First-principles data

DFT (PBE) predicts that Ga3PAsSb (space group P3m1) (on the lattice of In3PAsSb) (remark: doubtful: the k-mesh, or the interpolation on it, may be too coarse) has a polycrystalline transverse sound velocity of 2.215 km s⁻¹ and a Debye characteristic temperature from elastic data of 229.5 K. DFT (r2SCAN) predicts that ThRh (space group Cmcm) has a polycrystalline transverse sound velocity of 1.357 km s⁻¹ and a Debye characteristic temperature from elastic data of 160.6 K. DFT (PBEsol) predicts that wurtzite BrLi has a polycrystalline transverse sound velocity of 1.427 km s⁻¹ and a Debye characteristic temperature from elastic data of 164.8 K. In the lab, BrLi (Fm-3m) shows a Debye temperature of 244 K (300 K, from elastic constants, elastic origin inferred). In the lab, BrLi (rock salt, Fm-3m) shows a transverse speed of sound of 2.059 km/s (300 K, Hill average of single-crystal elastic constants, ultrasonic pulse). DFT (PBE) gives O4PbSi (space group F-43m) (remark: doubtful) a polycrystalline transverse sound velocity of 1.363 km s⁻¹ and a Debye characteristic temperature from elastic data of 158.7 K. DFT (r2SCAN) predicts that Cu (space group Fm-3m) has a polycrystalline transverse sound velocity of 2.498 km s⁻¹ and a Debye characteristic temperature from elastic data of 370.7 K. Experiment gives it a transverse speed of sound of 2.27 km/s (298 K) and a Debye temperature of 315 K (3-layer polytype, calorimetric, fitted where Cm = half of 3R). PBE+D3 predicts that AsBGaSb (space group R3m) has a polycrystalline transverse sound velocity of 3.225 km s⁻¹ and a Debye characteristic temperature from elastic data of 384.7 K. DFT (PBE) gives Pd2HgAg (space group C2/m) a polycrystalline transverse sound velocity of 1.599 km s⁻¹ and a Debye characteristic temperature from elastic data of 207.9 K. DFT (PBE) predicts that Sb (space group Im-3m) has a polycrystalline transverse sound velocity of 1.650 km s⁻¹ and a Debye characteristic temperature from elastic data of 181.9 K. When Sb (R-3m) is measured, the transverse speed of sound is 1800 m/s (295 K). When Sb (rhombohedral, R-3m) is measured, the Debye temperature is 211 K (0 K). DFT (PBEsol) predicts that NbP (space group P6_3/mmc) (NiAs-type before relaxation) has a polycrystalline transverse sound velocity of 4.176 km s⁻¹ and a Debye characteristic temperature from elastic data of 554.0 K. DFT (PBE) gives Li3PS2Se2 (space group P-42m) (Cmm2 ordering, 57% unlike pairs) a polycrystalline transverse sound velocity of 2.152 km s⁻¹ and a Debye characteristic temperature from elastic data of 257.5 K. PBE+D3(BJ) gives InN (space group F-43m) a polycrystalline transverse sound velocity of 2.751 km s⁻¹ and a Debye characteristic temperature from elastic data of 365.8 K. In experiments on InN (P63mc), the Debye temperature is 660 K (calorimetric, fit over narrow temperature range, heat capacity Debye fit). DFT (PBEsol) predicts that antiperovskite CFe3Zn has a polycrystalline transverse sound velocity of 3.881 km s⁻¹ and a Debye characteristic temperature from elastic data of 589.6 K. r²SCAN+rVV10 gives fcc La (space group Fm-3m) a polycrystalline transverse sound velocity of 1.344 km s⁻¹ and a Debye characteristic temperature from elastic data of 135.8 K. When it is measured, the Debye temperature is 140 K (β, 0 K, calorimetric). When La (P63/mmc) is measured, the transverse speed of sound is 1.486 km/s (293 K). DFT (PBEsol) predicts that O4SeSn (space group Pnma) has a polycrystalline transverse sound velocity of 1.535 km s⁻¹ and a Debye characteristic temperature from elastic data of 204.4 K. r²SCAN+rVV10 predicts that NY (space group P6_3/mmc) (NiAs-type before relaxation) has a polycrystalline transverse sound velocity of 4.076 km s⁻¹ and a Debye characteristic temperature from elastic data of 547.7 K. DFT (PBE) gives ordered LiSrP0.5As0.5 (space group Pmm2) a polycrystalline transverse sound velocity of 2.842 km s⁻¹ and a Debye characteristic temperature from elastic data of 326.6 K. DFT (PBEsol) gives Cd2SeTe (space group P-4m2) a polycrystalline transverse sound velocity of 1.601 km s⁻¹ and a Debye characteristic temperature from elastic data of 171.0 K. Stillinger-Weber (force field) predicts that ordered Cd0.75Hg0.25S0.25Te0.75 (space group Imm2) has a polycrystalline transverse sound velocity of 1.840 km s⁻¹ and a Debye characteristic temperature from elastic data of 193.8 K. RPBE gives nantokite (ClCu) (initialized in the R3m phase) a polycrystalline transverse sound velocity of 1.663 km s⁻¹ and a Debye characteristic temperature from elastic data of 200.9 K. In the lab, it shows a transverse speed of sound of 1.456 km/s (zincblende, Hill average from single-crystal stiffnesses, ultrasonic pulse) and a Debye temperature of 240 K (sphalerite, 300 K). AM05 predicts that AlGa2Sb3 (space group I-4m2) has a polycrystalline transverse sound velocity of 2.466 km s⁻¹ and a Debye characteristic temperature from elastic data of 265.1 K. GFN1-xTB (tight binding) predicts that ordered Si0.5Sn0.5 (space group P6_3mc) has a polycrystalline transverse sound velocity of 2.275 km s⁻¹ and a Debye characteristic temperature from elastic data of 251.9 K. r²SCAN+rVV10 gives ordered Ga0.5Al0.5P0.5Sb0.5 (space group Pmm2) a polycrystalline transverse sound velocity of 3.103 km s⁻¹ and a Debye characteristic temperature from elastic data of 354.3 K. DFT (PBEsol) gives ordered InP0.8As0.2 (space group I-4) a polycrystalline transverse sound velocity of 2.507 km s⁻¹ and a Debye characteristic temperature from elastic data of 281.4 K. DFT (PBEsol) predicts that GaSb (space group F-43m) (constrained to the InSb lattice) has a polycrystalline transverse sound velocity of 2.195 km s⁻¹ and a Debye characteristic temperature from elastic data of 218.0 K. As measured, unstrained GaSb (zincblende, F-43m) has a Debye temperature of 269 K (calorimetric, low-temperature limit). SevenNet-l3i5 (machine-learned potential) gives HfNbAlC (space group P3m1) a polycrystalline transverse sound velocity of 2.900 km s⁻¹ and a Debye characteristic temperature from elastic data of 384.6 K. DFT (r2SCAN) gives ordered Sn0.5Ge0.25Si0.25O2 (space group Cmm2) a polycrystalline transverse sound velocity of 4.528 km s⁻¹ and a Debye characteristic temperature from elastic data of 691.0 K. PET-OMat-S (machine-learned potential) gives C3TaTiW (space group C2/m) a polycrystalline transverse sound velocity of 3.898 km s⁻¹ and a Debye characteristic temperature from elastic data of 586.3 K. DFT (PBEsol) gives ordered Ca0.5Sr0.5SnO3 (space group Fm-3m) a polycrystalline transverse sound velocity of 3.973 km s⁻¹ and a Debye characteristic temperature from elastic data of 556.6 K. DFT (PBEsol) gives AlInO3 (space group Imma) a polycrystalline transverse sound velocity of 4.087 km s⁻¹ and a Debye characteristic temperature from elastic data of 628.9 K. DFT (PBEsol) gives Ag2AsBiK4 (space group Amm2) a polycrystalline transverse sound velocity of 1.499 km s⁻¹ and a Debye characteristic temperature from elastic data of 157.0 K. DFT (PBEsol) predicts that Al3As2P (space group P3m1) has a polycrystalline transverse sound velocity of 3.553 km s⁻¹ and a Debye characteristic temperature from elastic data of 419.6 K. GFN1-xTB (tight binding) gives Ge3Si7 (space group R3m) a polycrystalline transverse sound velocity of 3.759 km s⁻¹ and a Debye characteristic temperature from elastic data of 440.8 K.